cadmium aluminate [Imma]; HSE06; volume 11 Å³/atom
ordered LaP$_{0.8}$Sb$_{0.2}$ [R$\bar{3}$m]; SevenNet-l3i5 (machine-learned potential) (remark: without LO-TO splitting); top optical phonon 254 cm-1
M-type lutetium tantalate [C2/c], +1% biaxial strain parallel to (100); PBEsol; mean electron mass 1.52 m_e
InBi$_2$ [P6/mmm], +1.6% strain along [1$\bar{1}$00], no Poisson relaxation; SCAN (remark: doubtful); mean Fermi velocity 10.59 10⁵ m/s
Ir$_2$C [Pnnm]; v2-sregTM; density of states within about 0.2 eV of the Fermi level 0.497 states/eV per atom
SnZrO$_3$ [Amm2], +1% biaxial strain parallel to (010); AM05; calculated band gap 2.1 eV
TiHfN2 [R-3m], at 6 GPa; optB88-vdW; density of states within about 0.2 eV of the Fermi level 0.397 states/eV per atom; mean Fermi velocity 6.303 10⁵ m/s
Ca$_2$MnSbO$_6$ [C2/m]; PBEsol (remark: not the ground state); calculated band gap 0.2 eV
WInOBr$_4$ [C2/m], -1.5% biaxial strain parallel to (100); rev-vdW-DF2; longest distance from W to its first shell of neighbours 1.876 Å; strain normal to the (100) plane 1.068 %
Sc$_2$TiAs$_3$ [I4/mmm]; PET-OMat-S (machine-learned potential); energy of formation -1.2 eV/atom
lanthanum chromate(V) [I4$_1$/a], FM spin arrangement; vdW-DF-cx (remark: doubtful: it includes the strain energy of another functional's geometry); energy of formation -2.8 eV/atom
arsenic monosulfide [F$\bar{4}$3m]; MACE-MPA-0 (machine-learned potential) (remark: doubtful: it includes the strain energy of another functional's geometry); energy of formation 0.5 eV/atom; vs experimental value: AsS (realgar, P21/c): formation enthalpy = -30.9 kJ/mol, or -0.16 eV/atom (298.15 K)
Rb$_3$NbCO$_8$ [Cm]; SCAN; calculated band gap 4.2 eV
Ag4SiGeS6 [Cm], at 8 GPa; PBEsol; mean electron mass 0.41 m_e
C$_4$H$_{10}$N$_4$O$_2$ [P2$_1$/c]; r²SCAN+D3(BJ)-ATM; volume 8 Å³/atom; vs experimental value: volume = 8.16 Å³/atom (173 K, diffraction)
TaNb3As4 [Cm]; MACE-MPA-0 (machine-learned potential); lowest optical phonon at the zone centre (negative if imaginary) 105.1 cm⁻¹